{"formula": "AlCo4Ge3", "sg": "R3", "xc": "GGA-PBEsol", "computed bandgap [eV]": 0.00}
{"formula": "corundum-type gallium(III) oxide", "case": "under uniaxial strain of +2.4% in the [0001] direction, other dimensions fixed", "xc": "HSE06@PBE", "computed bandgap [eV]": 3.69, "experiment": "unstrained Ga2O3 (α, corundum, R-3c): band gap = 5.1 eV"}
{"formula": "Y3Si6N11", "sg": "P4bm", "case": "at 4.5 GPa", "xc": "GGA-PBEsol", "computed bandgap [eV]": 2.98}
{"formula": "AlB3N2As2", "sg": "Pmm2", "case": "at 4 GPa", "xc": "GW (G0W0 from PBE)", "computed bandgap [eV]": 0.73}
{"formula": "ordered Ta2.5Nb0.5CN2", "sg": "Cm", "case": "under uniaxial strain of -1.5% in the [001] direction", "xc": "r²SCAN", "computed bandgap [eV]": 0.00}
{"formula": "SnSi2O6", "sg": "C222", "case": "+2% uniaxial strain along [010]", "xc": "LDA", "computed bandgap [eV]": 3.34}
{"formula": "ordered Na0.5Li0.5MoO2", "sg": "C2/m", "xc": "LDA", "computed bandgap [eV]": 0.00}
{"formula": "CdSnP2", "sg": "P3m1", "case": "+1% uniaxial strain along [11-20]", "xc": "GGA-PBE", "computed bandgap [eV]": 0.00, "experiment": "unstrained CdSnP2 (chalcopyrite, I-42d): band gap = 1.17 eV (direct, lowest interband transition A)"}
{"formula": "VGeGa", "sg": "Fdd2", "xc": "GGA-PBEsol", "computed bandgap [eV]": 0.00}
{"formula": "ilmenite-type zinc metagermanate", "sg": "R-3", "case": "biaxial ε∥ = -0.5%, (10-10) plane", "xc": "HSE06@PBE", "computed bandgap [eV]": 3.91}
{"formula": "rutile vanadium dioxide", "sg": "P42/mnm", "case": "biaxial ε∥ = +2.4%, (001) plane", "xc": "BLYP", "computed bandgap [eV]": 0.00, "experiment": "unstrained VO2 (monoclinic M1, P21/c): band gap = 0.7 eV (approximate, insulating phase below 68 C)"}
{"formula": "tin antimonide (SnSb)", "sg": "Fm-3m", "case": "keeping the SnAs lattice", "xc": "GGA-PBE", "computed bandgap [eV]": 0.00, "experiment": "unstrained SnSb (phase not stated): band gap = 0 eV (a metal, no gap)"}
{"formula": "cadmium fluoride (CdF2)", "sg": "P42/mnm", "xc": "r²SCANh", "computed bandgap [eV]": 4.56, "experiment": "CdF2 (Fm-3m): band gap = 8.0 eV (approximate)"}
{"formula": "lithium hexafluoroarsenate (LiAsF6)", "sg": "R-3", "case": "under uniaxial strain of -1% in the [11-20] direction", "xc": "GGA-PBEsol", "computed bandgap [eV]": 5.03}
{"formula": "ordered ScGa0.5Al0.5O3", "sg": "Cm", "xc": "HSEsol", "computed bandgap [eV]": 5.55}
{"formula": "W2MoSi6", "sg": "C222", "case": "+0.75% uniaxial strain along [100]", "xc": "GGA-PBEsol", "computed bandgap [eV]": 0.00}
{"formula": "strontium aluminum tantalate (Sr2AlTaO6)", "sg": "P4/mmm", "case": "under uniaxial strain of +1% in the [100] direction, other dimensions fixed", "xc": "GLLB-SC", "computed bandgap [eV]": 2.99}
{"formula": "Sn3S5Se", "sg": "P3m1", "xc": "PBE0@PBE", "computed bandgap [eV]": 2.16}
{"formula": "HfGaN2F", "sg": "P-6m2", "xc": "r²SCAN+rVV10", "computed bandgap [eV]": 2.07}
{"formula": "GaIn5As5Sb", "sg": "P3m1", "xc": "HSE", "computed bandgap [eV]": 0.00}
{"formula": "2H-zinc sulphide", "case": "initialized in the wurtzite phase", "xc": "GW (G0W0 from LDA)", "computed bandgap [eV]": 3.36, "experiment": "band gap = 3.91 eV (2H, 2 K, gap at Gamma)"}
{"formula": "TiO2-II", "sg": "Pbcn", "case": "+0.5% uniaxial strain along [001]", "xc": "vdW-DF-C09", "computed bandgap [eV]": 2.62, "experiment": "TiO2 (Pbcn): band gap = 3.18 eV (powder, nanostructure, valence-loss EELS and UV-VIS diffuse reflectance)"}
{"formula": "Ga2InBN4", "sg": "Cm", "xc": "PBE0@PBE", "computed bandgap [eV]": 3.07}
{"formula": "Ta2AsP", "sg": "P-6m2", "case": "P-6m2 order with 25% unlike pairs", "xc": "r²SCAN", "computed bandgap [eV]": 0.00}
{"formula": "ordered In0.125Ga0.875P0.125As0.875", "sg": "Cm", "xc": "HSE", "computed bandgap [eV]": 0.91}
{"formula": "ordered CuIn0.5Ga0.5S2", "sg": "I-4", "case": "keeping the Cu2InGaSe4 lattice", "xc": "rSCAN", "computed bandgap [eV]": 0.21}
{"formula": "tetragonal SZO", "sg": "I4/mcm", "xc": "HSE", "computed bandgap [eV]": 5.16}
{"formula": "Ru2SiO", "sg": "P-6m2", "xc": "GGA-PBE", "computed bandgap [eV]": 0.00}
{"formula": "MnCdSSe", "sg": "Cm", "case": "biaxial ε∥ = -1.5%, (001) plane", "xc": "SCAN", "computed bandgap [eV]": 0.85}
{"formula": "Li2Cr3TeO8", "sg": "R-3m", "xc": "GGA-PBEsol", "remark": "doubtful: the gap is so narrow that the bands may be crossed or inverted", "computed bandgap [eV]": 0.06}
{"formula": "Sc2Ge2Te5", "sg": "P-3m1", "case": "biaxial ε∥ = +2%, (0001) plane", "xc": "rev-vdW-DF2", "computed bandgap [eV]": 0.71}
{"formula": "SnZrPb2O6", "sg": "Amm2", "case": "(001) biaxial strain, ε∥ = +2%, ε⊥ = 0", "xc": "r²SCAN", "computed bandgap [eV]": 2.67}